Compound	Symmetry	Case	Theory	Calculated band gap Eg [eV]	measured
NaBe4As3	R-3m, rhombohedral	-	hybrid DFT (HSE06)	1.1	-
Ti2PdAg	P4/mmm, tetragonal	-	hybrid DFT (HSE06)	0.0	-
full-Heusler NbFe2Al	Fm-3m	+2% biaxial strain in the (110) plane, other dimensions held	hybrid DFT (HSE06)	1.0	-
TiMo5	P2/m, monoclinic	-	DFT (r2SCAN)	0.0	-
Ti4Si3GeSe4	I-42m, tetragonal	-	DFT (r2SCAN)	0.0	-
BeCdZn2Te4	R3m, rhombohedral	-	hybrid DFT (HSE06)	2.0	-
ZrGeO4	Cmmm	-	RS-DDH	3.6	-
Ac2O3	P-3m1	-	PBEsol+SOC	3.4	-
BaCuSn	P63/mmc	-	DFT (LDA)	0.0	-
Al6P5As	Pmm2, orthorhombic	in the Ga6P5As lattice	hybrid DFT (HSE06)	2.0	-
MgCd3Hg2S6	P3m1, trigonal	[11-20] axis strained uniaxially by +0.8%	DFT-PBEsol	0.4	-
CsBeBr3	C2/m, monoclinic	-	DFT (r2SCAN)	5.5	-
Ag2SnSeTe2	Cmc2_1, orthorhombic	-	r²SCAN+D3(BJ)	0.2	-
CdBi2PbO6	R3, rhombohedral	-	ωB97X	7.7	-
S	P3_221, trigonal	[0001] axis strained uniaxially by -0.75%	DSH	4.3	unstrained S (Fddd): band gap = 2.6 eV (300 K)
HfZrS4	C2/m, monoclinic	-4.5% [010] uniaxial strain, lateral dimensions fixed	HSE06+D3(BJ)	1.2	-
YScN2	Pmmn, orthorhombic	(001) plane strained biaxially by +1.5%	r²SCANh	1.0	-
monoclinic Ga2O3	-	[010] axis strained uniaxially by +2%	LAK	3.2	unstrained Ga2O3 (beta (monoclinic), C2/m): band gap = 4.7 eV (XPS O 1s energy loss)
Cs3RbCu2P2	Pm, monoclinic	(100)-plane biaxial strain: -3.6%, cell clamped out of plane	DD-RSH-CAM	1.9	-
Ca2AuO2Cl	R-3m, rhombohedral	-	DFT (LDA)	2.9	-
HfTiS6	Pm, monoclinic	-	HSE06+D3(BJ)	1.4	-
chalcopyrite-type CuPN2	-	[001] axis strained uniaxially by +2.4%	TPSS	1.9	-
HfGa3	Fmmm, orthorhombic	-	hybrid DFT (HSE06)	0.0	-
Ba2Zn4Bi3P	C222, orthorhombic	(001) plane strained biaxially by +3%	DFT (r2SCAN)	0.0	-
ZnO	P3m1, trigonal	(0001)-plane biaxial strain: +2.4%, cell clamped out of plane	hybrid DFT (HSE06)	2.3	unstrained ZnO (P63mc): band gap = 3.37 eV (300 K)
CoNi3Si8	Pm-3m, cubic	[110] axis strained uniaxially by -0.75%	HISS	0.0	-
Al3BAs4	Pmm2	-	rMGGAC	1.6	-
Ga2Al3As5	Cm, monoclinic	at p = 1 GPa	DFT-PBEsol	1.3	-
AgGaAl5	P4/mmm, tetragonal	-	hybrid DFT (HSE06)	0.0	-
Pb5Se4Te	R3m	-	DFT (r2SCAN)	0.9	-
MgLaNS	P4/mmm	-	r²SCANh	1.3	-
CaCo2Ge2	I4/mmm, tetragonal	-	PBEsol+U	0.0	-